Calculations on gamma-CuTi (+2.4% equibiaxial strain in (100)) with DFT (LDA) yield a mean atomic volume of 14 A^3/atom. As measured, unstrained CuTi (P4/nmm) has a volume of 14.22 Å³/atom (diffraction).
With rVV10, we obtain for PtS6Zr2 (#164) (+2% axial strain in the [1-100] direction) a lowest q = 0 optical phonon frequency ν_opt (minus sign if imaginary) of 26.97 cm^-1.
Calculations on Al2In2NP3 (#25) (+1.5% axial strain in the [010] direction) with DFT-r2SCAN yield an energy relative to the unstrained structure of 1.876 meV atom⁻¹ and a uniaxial stress (+ tensile, − compressive) of 1.990 GPa.
Calculations on Ba2S2SrTe (#8) with DFT (LDA) yield a calculated bandgap energy of 1.8 eV.
Calculations on PdNi2Ga (P4/mmm) (+1.6% biaxial strain in the (110) plane) with DFT-r2SCAN yield a lattice constant a of 3.657 Å, a c-axis length of 3.770 Å, a theoretical density of 9.670 g/cc, an avg. NN distance r_NN of 2.550 Å, a distance from gallium to the closest atom in its first coordination shell of 2.550 Å and a maximum first-shell bond length around gallium of 2.626 Å.
With WC, we obtain for GeHf2N (#194) (ε_biax = +2.4% in the (0001) plane, all other strains zero) a calculated bandgap energy of 0.0 eV.
Calculations on MoO6Sr2W (#2) with DFT-r2SCAN yield an average distance from W to its 6 nearest neighbors of 1.962 Å.
Calculations on CsK2TlCl4 (P2/m) (+0.8% biaxial strain in the (001) plane) with HISS yield a calculated minimum direct band gap of 5.569 eV, an energy relative to the unstrained structure of 0.302 meV atom⁻¹ and an average in-plane stress (σ_xx + σ_yy)/2 (tensile > 0) of 0.173 GPa.